palmierite-type Ba3Nb2O8 (R-3m, rhombohedral), ε_biax = -2.4% in the (0001) plane / PBEsol / computed minimum direct band gap 4.792 eV
CaZnPb2As4 (I-4) / r²SCAN / computed E_g 0.00 eV
Ir2AlSi (Fm-3m, cubic) / LDA / formation enthalpy -0.60 eV per atom
In2BP3 (I-4m2, tetragonal), +3% strain along the [001] axis, no transverse cell relaxation / PBEsol / computed minimum direct band gap 0.248 eV
indium sulfide (C2/m, monoclinic) / LDA / volume per atom 22.2 Å^3/atom [experiment: In2S3 (R-3c): volume = 21.83 Å³/atom (diffraction)]
strontium fluoride (Pnnm, orthorhombic) / PBEsol / density ρ 3.621 g/cm³ / mean NN distance 2.400 Å / a-axis lattice constant 5.405 Å / unit-cell parameter b 5.545 Å / lattice parameter c 3.844 Å / avg. NN distance at the Sr site (6 neighbors) 2.414 Å [experiment: SrF2 (phase not stated): density = 4.319 g/cm³ (80 K)]
La2PtSi2Ge (Pmm2, orthorhombic) / PBEsol / density of electronic states g(E) within roughly 0.4 eV on either side of the Fermi level 0.496 states/eV per atom / maximum phonon frequency at Γ (simulation cell) 382.4 cm-1 / ΔE_mix vs. Pmm2 La2PtGe3 and Pmm2 La2PtSi3 -9.342 meV per atom
AgIr2CuAl4 (P4mm, tetragonal) / r2SCAN+D3(BJ) / density of electronic states g(E) within roughly 0.2 eV on either side of the Fermi level 0.243 states/eV per atom
CaMg3Rh4N4 (I4/mmm, tetragonal) / r2SCAN+D3(BJ)-ATM / volume per atom 13.1 Å^3/atom
Sn3Ge4C (P3m1, trigonal), uniaxial strain ∥ [0001]: +1% / HSE03 (remark: doubtful) / density of electronic states g(E) within roughly 0.2 eV on either side of the Fermi level 0.108 states/eV per atom
CoPdCu2N (P4/mmm, tetragonal), ε_biax = -3% in the (001) plane / r2SCAN+SOC / largest single-site spin moment (m_max) 1.679 μB / max. abs. orbital moment on a single atom 0.110 μB
stannite copper cadmium tin selenide (I-42m, tetragonal), uniaxial strain ∥ [001]: +1.5% / PET-MAD-S 1.6 (machine-learned potential) (remark: without LO-TO splitting) / ω_max(Γ) 216 cm-1
SrMgCo2Si2 (P-3m1, trigonal) / PBEsol / formation enthalpy -0.43 eV per atom
Sr2Sn4TeS5 (C2, monoclinic) / SOGGA / computed E_g 0.82 eV
Ca2ZnAs2 (Cmc21) / r²SCAN / directionally averaged hole effective mass (harmonic mean) 0.312 m0 / maximum phonon frequency at Γ (simulation cell) 259.7 cm-1
Sr2PtPd3 (R-3m, rhombohedral) / vdW-DF3-opt2 / volume per atom 20.0 Å^3/atom